We ran PET-OMat-S (machine-learned potential) on the Fe-Pt-Ni compound FePtNi₆ (space group P4/mmm, tetragonal) (ε_biax = +3% in the (001) plane) and found that its energy relative to the unstrained cell is 13.73 meV/atom and its mean in-plane stress, positive in tension is 5.874 GPa.
We ran PET-OMAD-S+D3(BJ) (machine-learned potential) on PS₂ScTe₂ (space group C2, monoclinic) and found that its lowest optical phonon at the zone centre (negative if imaginary) is 29.55 cm⁻¹.
We ran PBE on cesium platinum carbide (Cs₂PtC₂) (space group P-3m1, trigonal) (ε_biax = -0.75% in the (10-10) plane) and found that its energy relative to the unstrained cell is 1.678 meV/atom and its mean in-plane stress, positive in tension is -1.098 GPa.
We ran PET-OMat-S+D3(BJ) (machine-learned potential) on ferroelectric LiNbO3 (space group R3c) (+1.6% uniaxial strain along [0001]) and found that its volume is 10.8 Å³/atom. When unstrained LiNbO3 (R3c) is measured, the volume is 10.61 Å³/atom (293 K, diffraction).
When vanadium osmium germanide (V₆OsGe) (space group Pm-3, cubic) (+3% axial strain in the [110] direction) is calculated with PBE, the density is 8.576 g/cm³, the mean distance to the nearest neighbour is 2.435 Å, the shortest distance from Ge to its first shell of neighbours is 2.663 Å, the longest distance from Ge to its first shell of neighbours is 2.735 Å and the mean transverse strain is -0.896 %.
When indium gallium nitride (In₅GaN₆) (space group P3m1, trigonal) (-1% axial strain in the [11-20] direction) is calculated with PET-OMat-S (machine-learned potential), the energy relative to the unstrained cell is 0.740 meV/atom and the uniaxial stress, positive in tension is -1.591 GPa.
We ran PET-MAD-S 1.6+D3(BJ) (machine-learned potential) on monoclinic HfO₂ (space group P2₁/c, monoclinic) (ε_biax = -1.5% in the (001) plane) and found that its energy relative to the unstrained cell is 6.993 meV/atom and its mean in-plane stress, positive in tension is -6.405 GPa.
We ran SevenNet-l3i5 (machine-learned potential) on the Ir-Mn compound IrMn (space group P4/mmm, tetragonal) ((001)-plane biaxial strain: +2.4%, cell clamped out of plane) and found that its energy relative to the unstrained cell is 20.65 meV/atom and its mean in-plane stress, positive in tension is 8.553 GPa.
We ran PBEsol on a freestanding sheet of zirconium platinum sulfide (ZrPtS₄) and found that its electron affinity is 5.18 eV.
We ran PBEsol on the Ni-Ru compound NiRu₂ (space group I4/mmm, tetragonal) (remark: without LO-TO splitting) and found that its highest zone-center phonon frequency is 257 cm-1.
We ran r2SCAN on the La-Ni-In-Ga compound La₂NiIn₅Ga₅ (space group I-4m2, tetragonal) (ε_biax = -1.6% in the (001) plane) and found that its density of states within about 0.4 eV of the Fermi level is 0.344 states/eV per atom.
When C₃GeSi₄ (space group Pm, monoclinic) (ε_biax = -2% in the (001) plane) is calculated with PBEsol, the computed band gap is 0.00 eV.
We ran r2SCAN on cadmium palladium nitride (Cd₃PdN) (space group Pm-3m, cubic) and found that its volume is 18.1 Å³/atom.
When yttrium lead tantalum oxide (YPb₂TaO₆) (space group P4/mmm, tetragonal) is calculated with HSE06@PBE, the computed band gap is 3.22 eV.
When titanium carbide (Ti₄C₃) (space group R-3m, rhombohedral) is calculated with GFN1-xTB (tight binding) (remark: doubtful: it relaxed to a cell whose proportions differ from the given one's by over 8%), the volume is 12.5 Å³/atom.
When tin nitride (Sn₃N₄) (space group I-43d, cubic) is calculated with LAK (remark: doubtful: it includes the strain energy of another functional's geometry), the energy relative to the P63/m structure is 35.52 meV/atom.